paraelectric lithium niobate, at a pressure of 9 GPa by LAK => calculated minimum direct band gap 3.254 eV [measured: LiNbO3 (R3c) at ambient pressure: smallest direct gap 4.12 eV (optical absorption)]
trigonal InGa₃S₄ (P3m1) by hybrid DFT (HSE06) => calculated minimum direct band gap 2.245 eV
monoclinic SnSiO₄ (C2) by RPBE => calculated minimum direct band gap 3.183 eV
ScTaO4 (Cmc21) by PBE+U => calculated minimum direct band gap 3.389 eV
trigonal GaAlAs₂ (P3m1) by PBE0@PBE => calculated minimum direct band gap 2.075 eV
Pb2ZrHfO6 (P4/mmm) by hybrid DFT (HSE06) => calculated minimum direct band gap 3.486 eV
orthorhombic SrPbHfTiO₆ (Pmm2) by DFT (PBEsol) => calculated minimum direct band gap 2.896 eV
BiSbSe₃, 2D form, biaxial strain ε∥ = +4.8% by WC (remark: doubtful: the gap is so narrow that the bands may be crossed or inverted) => calculated minimum direct band gap 0.502 eV
WMoSeTe3 (P3m1), -0.75% biaxial strain in the (0001) plane by GW (G0W0 from LDA) (remark: doubtful) => calculated minimum direct band gap 1.070 eV
trigonal MgZnTe₂ (P3m1), (0001) biaxial strain, ε = +1.2% by HSE06@PBE => calculated minimum direct band gap 2.193 eV
cubic silver iodide (Fm3̄m) by HSE06@PBE => calculated minimum direct band gap 3.580 eV [measured: AgI (wurtzite, P63mc): band gap 2.8 eV (300 K)]
Cs3CuO (P63/mmc), +0.5% uniaxial strain along [1-100] by PBE+D3(BJ) => calculated minimum direct band gap 1.394 eV